Computed values

Compound & Symmetry & Case & Theory & Remark & V/N [Å³ per atom] & experiment \\
\hline
Y2Ni2Cu2ZnCd & Pc, #7 & 2:2 superlattice & SevenNet-0 (machine-learned potential) & - & 17.9 & - \\
GeS2 & P21/c & - & MACE-MPA-0+D3(BJ) (machine-learned potential) & doubtful: it relaxed to a cell whose proportions differ from the given one's by over 8% & 24.3 & GeS2 (I-42d): volume = 22.88 Å³/atom (diffraction) \\
HfSnS4 & C2/m, #12 & - & r²SCAN+D3(BJ) & - & 22.8 & - \\
AlB2-type LuB2 & P6/mmm & - & r2SCAN & - & 11.1 & volume = 11.26 Å³/atom (diffraction) \\
TaAuCoCd & I-4m2, #119 & - & PBEsol & - & 15.8 & - \\
MgLaNdCoCd & Pmmm, #47 & 1:1 superlattice & PBEsol & - & 25.7 & - \\
Zn2Hg4TeSSe4 & Cm, #8 & 2:2 superlattice & PBEsol & - & 26.9 & - \\
HfFeZn4 & F-43m, #216 & - & SevenNet-0 (machine-learned potential) & - & 15.3 & - \\
Mo4C3 & R-3m, #166 & - & PET-OMAD-S (machine-learned potential) & - & 11.1 & - \\
FeCoNiPt & Pm, #6 & 2:2 superlattice & PET-OMat-S (machine-learned potential) & - & 12.4 & - \\
RbGdSeS & P2/m, #10 & - & PBEsol & - & 28.7 & - \\
VCo2Si3 & R3m, #160 & - & r2SCAN & - & 12.9 & - \\